First-principles data

crystal & space group & theory & remark & result & measured \\
\hline
cobalt dioxide (CoO2) & Pnnm & r2SCAN+rVV10 & - & maximum atomic magnetic moment μ_max 0.55 Bohr magnetons; μ0M 0.46 T; unsigned degree of spin polarisation at EF 100 %; energy of the lowest non-ferromagnetic order relative to the ferromagnetic state 41 meV per magnetic atom & - \\
TcOF2 & Cc & r2SCAN+rVV10 & - & maximum atomic magnetic moment μ_max 1.20 Bohr magnetons; μ0M 0.00 T; energy of the lowest non-ferromagnetic order relative to the ferromagnetic state -347 meV per magnetic atom & - \\
CeMg & P4/mmm & r2SCAN meta-GGA & - & maximum atomic magnetic moment μ_max 1.22 Bohr magnetons; unsigned degree of spin polarisation at EF 0.0 % & CeMg (CsCl type, Pm-3m): ordered moment 1.85 μB (for Ce, 4.2 K) \\
CrPtO4 & Cmmm & r2SCAN+U & - & maximum atomic magnetic moment μ_max 2.12 Bohr magnetons; μ0M 0.38 T; unsigned degree of spin polarisation at EF 93 %; energy of the lowest non-ferromagnetic order relative to the ferromagnetic state 22 meV per magnetic atom & - \\
Rh2Ru3Ti3Ge2 & P4/nmm & r2SCAN meta-GGA & - & maximum atomic magnetic moment μ_max 0.32 Bohr magnetons; μ0M 0.03 T; unsigned degree of spin polarisation at EF 29 %; energy of the lowest non-ferromagnetic order relative to the ferromagnetic state 0.0 meV per magnetic atom & - \\
FeVP2 & Pmn21 & r2SCAN meta-GGA & - & maximum atomic magnetic moment μ_max 1.98 Bohr magnetons; μ0M 0.66 T; unsigned degree of spin polarisation at EF 27 %; energy of the lowest non-ferromagnetic order relative to the ferromagnetic state 44 meV per magnetic atom & - \\
MoRuBr6 & Pmm2 & r2SCAN+U+rVV10 & - & maximum atomic magnetic moment μ_max 2.18 Bohr magnetons; μ0M 0.00 T & - \\
FeCrO7P & P1 & r2SCAN+U & - & maximum atomic magnetic moment μ_max 3.97 Bohr magnetons; μ0M 0.00 T; energy of the lowest non-ferromagnetic order relative to the ferromagnetic state -13 meV per magnetic atom & - \\
ε-Fe3Ge & - & DFT (PBE) & - & maximum atomic magnetic moment μ_max 2.19 Bohr magnetons; μ0M 1.55 T; unsigned degree of spin polarisation at EF 24 %; energy of the lowest non-ferromagnetic order relative to the ferromagnetic state 69 meV per magnetic atom & ordered moment 2 μB (hexagonal kagome, Mn3Sn type, for Fe), saturation moment per atom 1.5 μB (hexagonal) \\
Sr3NiTaO7 & Cmcm & r2SCAN+U & the magnetic order is undecided & maximum atomic magnetic moment μ_max 1.09 Bohr magnetons; μ0M 0.00 T; energy of the lowest non-ferromagnetic order relative to the ferromagnetic state 0.0 meV per magnetic atom & - \\
NbCoI6 & Pc & r2SCAN+U+rVV10 & the magnetic order is undecided & maximum atomic magnetic moment μ_max 2.53 Bohr magnetons; μ0M 0.08 T; energy of the lowest non-ferromagnetic order relative to the ferromagnetic state -33 meV per magnetic atom & - \\
cobalt metavanadate (CoV2O6) & I4/mmm & r2SCAN+U & - & maximum atomic magnetic moment μ_max 2.49 Bohr magnetons; μ0M 0.00 T; energy of the lowest non-ferromagnetic order relative to the ferromagnetic state -14 meV per magnetic atom & CoV2O6 (C2/m): ordered moment 4.77 μB (for Co, including a large orbital part, at 4 K, by neutron diffraction, on a powder); CoV2O6 (P-1): saturation moment per atom 0.3222 μB (powder, in a saturating field, 2 K, magnetisation isotherm) \\
V2SBrCl & P-3m1 & r2SCAN+rVV10 & - & maximum atomic magnetic moment μ_max 2.40 Bohr magnetons; μ0M 0.00 T; energy of the lowest non-ferromagnetic order relative to the ferromagnetic state -145 meV per magnetic atom & - \\
FeMgO3 & R3 & r2SCAN meta-GGA & - & maximum atomic magnetic moment μ_max 3.74 Bohr magnetons; μ0M 0.24 T; energy of the lowest non-ferromagnetic order relative to the ferromagnetic state -40 meV per magnetic atom & - \\
VMg3O4 & Cmmm & r2SCAN+U & - & maximum atomic magnetic moment μ_max 2.20 Bohr magnetons; μ0M 0.00 T; energy of the lowest non-ferromagnetic order relative to the ferromagnetic state -139 meV per magnetic atom & - \\
BiNa2F6 & P42/mnm & r2SCAN meta-GGA & - & maximum atomic magnetic moment μ_max 0.14 Bohr magnetons & - \\
Cr2H9N3 & R3m & r2SCAN+rVV10 & - & maximum atomic magnetic moment μ_max 2.11 Bohr magnetons; μ0M 0.00 T; energy of the lowest non-ferromagnetic order relative to the ferromagnetic state -272.9 meV per magnetic atom & - \\
Cu2Sb-type MnZnSb & P4/nmm & r2SCAN meta-GGA & - & maximum atomic magnetic moment μ_max 3.76 Bohr magnetons; μ0M 0.00 T; unsigned degree of spin polarisation at EF 0.0 %; energy of the lowest non-ferromagnetic order relative to the ferromagnetic state -6 meV per magnetic atom & - \\
FeCuY2O6 & P21/c & r2SCAN+U & - & maximum atomic magnetic moment μ_max 3.80 Bohr magnetons; μ0M 0.32 T; energy of the lowest non-ferromagnetic order relative to the ferromagnetic state 98 meV per magnetic atom & - \\
RuKO3 & Cmcm & r2SCAN meta-GGA & - & maximum atomic magnetic moment μ_max 1.23 Bohr magnetons; μ0M 0.00 T; energy of the lowest non-ferromagnetic order relative to the ferromagnetic state -156 meV per magnetic atom & - \\
Fe4ScSi2 & Pnnm & DFT (PBE) & - & maximum atomic magnetic moment μ_max 1.60 Bohr magnetons; μ0M 0.00 T; unsigned degree of spin polarisation at EF 0.0 %; energy of the lowest non-ferromagnetic order relative to the ferromagnetic state -20 meV per magnetic atom & - \\
VP2O7 & P21 & DFT (PBE) & - & maximum atomic magnetic moment μ_max 0.79 Bohr magnetons; μ0M 0.09 T; energy of the lowest non-ferromagnetic order relative to the ferromagnetic state 3 meV per magnetic atom & - \\
Rb3NiO6 & C2/c & r2SCAN+U & - & maximum atomic magnetic moment μ_max 0.78 Bohr magnetons; μ0M 0.17 T; energy of the lowest non-ferromagnetic order relative to the ferromagnetic state 2 meV per magnetic atom & - \\
Sc2Sb & P4/nmm & r2SCAN meta-GGA & - & maximum atomic magnetic moment μ_max 0.32 Bohr magnetons; μ0M 0.07 T; unsigned degree of spin polarisation at EF 11 %; energy of the lowest non-ferromagnetic order relative to the ferromagnetic state 2 meV per magnetic atom & - \\
IrSrO3 & R-3c & r2SCAN meta-GGA & - & maximum atomic magnetic moment μ_max 0.47 Bohr magnetons; μ0M 0.19 T; unsigned degree of spin polarisation at EF 91 %; energy of the lowest non-ferromagnetic order relative to the ferromagnetic state 26.9 meV per magnetic atom & - \\
EuSrLi2F6 & R32 & r2SCAN meta-GGA & - & maximum atomic magnetic moment μ_max 6.78 Bohr magnetons; μ0M 0.72 T; energy of the lowest non-ferromagnetic order relative to the ferromagnetic state 1 meV per magnetic atom & - \\
CuCs2F6 & I4/mmm & r2SCAN meta-GGA & the magnetic order is undecided & maximum atomic magnetic moment μ_max 0.51 Bohr magnetons; μ0M 0.07 T; energy of the lowest non-ferromagnetic order relative to the ferromagnetic state 0.0 meV per magnetic atom & - \\
FeHgRbF6 & F-43m & r2SCAN+U & - & maximum atomic magnetic moment μ_max 4.07 Bohr magnetons; μ0M 0.00 T; energy of the lowest non-ferromagnetic order relative to the ferromagnetic state -19 meV per magnetic atom & - \\
PdFe2BaO5 & Pmma & r2SCAN+U & - & maximum atomic magnetic moment μ_max 3.65 Bohr magnetons; μ0M 0.00 T; energy of the lowest non-ferromagnetic order relative to the ferromagnetic state -261 meV per magnetic atom & - \\
CoDy2BaO5 & Immm & DFT (PBE) & 4f moments left out & maximum atomic magnetic moment μ_max 1.97 Bohr magnetons; μ0M 0.00 T; unsigned degree of spin polarisation at EF 0.0 %; energy of the lowest non-ferromagnetic order relative to the ferromagnetic state -5 meV per magnetic atom & - \\
Cr2La2Ba5O11 & I4/mmm & r2SCAN+U & - & maximum atomic magnetic moment μ_max 2.35 Bohr magnetons; μ0M 0.00 T; energy of the lowest non-ferromagnetic order relative to the ferromagnetic state -82 meV per magnetic atom & - \\
AlZnNiMn3 & P3m1 & r2SCAN meta-GGA & - & maximum atomic magnetic moment μ_max 3.74 Bohr magnetons; μ0M 1.71 T; unsigned degree of spin polarisation at EF 29 %; energy of the lowest non-ferromagnetic order relative to the ferromagnetic state 41 meV per magnetic atom & - \\